Simulation summary

Measurements on LaScO3 (Pnma) at ambient pressure find a band gap of 6.0 eV (onset of optical conductivity). AM05 gives lanthanum scandate (LaScO3) [P3m1, no. 156] (under an applied pressure of 8 GPa) a calculated band-gap energy of 3.7 eV.

PET-OMat-S (machine-learned potential) gives CdPbZn2 [F-43m, no. 216] a cell volume per atom of 22 Å3/atom.

PET-OMAD-S (machine-learned potential) gives Ag3Sn [Pm-3m, no. 221] (keeping the Pt3Sn lattice) a K0 of 184 GPa.

DFT (PBE) predicts that ordered Sc0.5In0.5N [C2/m, no. 12] (+1.6% biaxial strain parallel to (001)) has a total energy per atom referenced to zero strain of 5.912 meV/atom and a mean in-plane stress σ∥ (positive = tensile) of 4.811 GPa.